crystal & symmetry & system & theory & remark & result & observed \\
\hline
Ta2O5 & Pmmn & -0.75% uniaxial strain along [001] & revPBE & - & directional harmonic mean hole mass ⟨1/mh*⟩⁻¹ 2.086 m_e & - \\
copper cobalt nitride Cu3CoN & No. 160 & - & DFT (PBEsol) & - & density of electronic states g(E) within roughly 0.2 eV on either side of the Fermi level 0.729 states/eV per atom; spin polarisation near the Fermi level -16.03 %; maximum atom-resolved spin moment 0.449 μ_B & - \\
ordered AlP0.5As0.5 & No. 160 & +0.5% biaxial strain in the (0001) plane & DFT (PBEsol) & without LO-TO splitting & highest Γ-point phonon frequency 415 cm^-1 & - \\
ordered Hf0.25Zr0.75Se2 & No. 166 & +3.6% shear strain between [0001] and [1-100] & DFT (PBEsol) & - & density of electronic states g(E) within roughly 0.4 eV on either side of the Fermi level 0.370 states/eV per atom; strain-induced change in total energy 1.658 meV per atom; shearing stress 0.741 GPa & - \\
anti-CdI2-type Ti2O & No. 164 & +1.5% biaxial strain in the (0001) plane, other dimensions held & DFT (PBEsol) & - & density of electronic states g(E) within roughly 0.2 eV on either side of the Fermi level 0.374 states/eV per atom; strain-induced change in total energy 7.122 meV per atom; average in-plane stress (σxx + σyy)/2 (tensile > 0) 6.301 GPa & - \\
Y-Ni-Al compound YNi2Al3 & No. 191 & - & DFT (PBEsol) & doubtful: the average over energy may be far from the value at the Fermi level itself, and can even change the other way & density of electronic states g(E) within roughly 0.4 eV on either side of the Fermi level 0.479 states/eV per atom & - \\
HfO2 & Pca21 & -2% biaxial strain in the (001) plane & DFT (PBE) & - & maximum first-shell bond length around hafnium 2.215 Å; strain along the (001) plane normal 1.247 % & - \\
ordered In0.5Al0.5P0.5As0.5 & No. 156 & -0.5% biaxial strain in the (0001) plane & DFT (PBEsol) & - & mean atomic volume 24 Å^3/atom & - \\
TiSr2N2F2 & No. 139 & - & DFT (PBEsol) & - & calculated density 4.703 g/cm^3; avg. NN distance rNN 2.204 Å; cell parameter a 4.034 Å; unit-cell edge length c 12.54 Å; mean radius of the first coordination shell around the fluorine site 2.167 Å & - \\
ZnSiN2 & P-6m2 & - & r2SCAN meta-GGA & - & density of electronic states g(E) within roughly 0.2 eV on either side of the Fermi level 0.256 states/eV per atom; Fermi-surface average of vF 5.174 10⁵ m/s & - \\
MnP-type NiGe & - & -3% biaxial strain in the (010) plane & MACE-MPA-0 (machine-learned potential) & - & strain-induced change in total energy 8.553 meV per atom; average in-plane stress (σxx + σyy)/2 (tensile > 0) -3.421 GPa & - \\
zincblende ZnTe & - & +1.6% biaxial strain in the (001) plane & bond-order (force field) & - & mean atomic volume 28 Å^3/atom & unstrained ZnTe (F-43m): volume = 28.22 Å³/atom (diffraction) \\
Ti2Fe4SnC & P4/mmm & - & WC & - & density of states at the Fermi level 0.193 states/eV per atom & - \\
cobalt nickel silicide Co2NiSi6 & No. 164 & -2.4% biaxial strain in the (0001) plane & DFT (PBEsol) & - & softest optical mode frequency at q = 0 (negative if unstable) 116.9 cm^-1 & - \\
yttrium scandium oxide YSc3O6 & No. 146 & - & SevenNet-0+D3(BJ) (machine-learned potential) & - & mean atomic volume 13 Å^3/atom & - \\
alpha-HfNBr & - & at 8 GPa & PBE0@PBE & - & theoretical VBM–CBM gap 3.9 eV & - \\
TiHfLaLiO6 & No. 216 & - & r2SCAN meta-GGA & doubtful & electron effective mass m* 0.67 m_e & - \\
Fe-Pt-Co compound Fe3Pt2Co3 & No. 115 & - & DFT (PBE) & - & mean atomic volume 13 Å^3/atom & - \\
Ba-Zr-In-Sn compound BaZrIn3Sn3 & No. 99 & - & DFT-LDA & doubtful: it includes the strain energy of another functional's geometry & ΔEf -0.3 eV/atom & - \\
WNbS2Te2 & No. 187 & +3.6% shear strain between [11-20] and [1-100] & PBE+D3(BJ) & - & avg. NN distance rNN 2.590 Å; shortest center-to-vertex distance in the S coordination polyhedron 2.471 Å; maximum first-shell bond length around sulfur 2.498 Å & - \\
Rh-Cu-Al compound RhCuAl4 & No. 123 & at 10 GPa & DFT-LDA & - & density of electronic states g(E) within roughly 0.2 eV on either side of the Fermi level 0.431 states/eV per atom & - \\
iridium silver nitride IrAg3N & No. 221 & - & DFT (PBE) & - & density of electronic states g(E) within roughly 0.2 eV on either side of the Fermi level 0.807 states/eV per atom; spin polarisation near the Fermi level -46.45 % & - \\
2H-WSSe & No. 186 & -1% biaxial strain in the (0001) plane & rev-vdW-DF2 & - & softest optical mode frequency at q = 0 (negative if unstable) 25.20 cm^-1 & - \\
ordered K0.75Na0.75Li1.5As & No. 8 & - & DFT (PBEsol) & doubtful & directional harmonic mean hole mass ⟨1/mh*⟩⁻¹ 1.479 m_e & - \\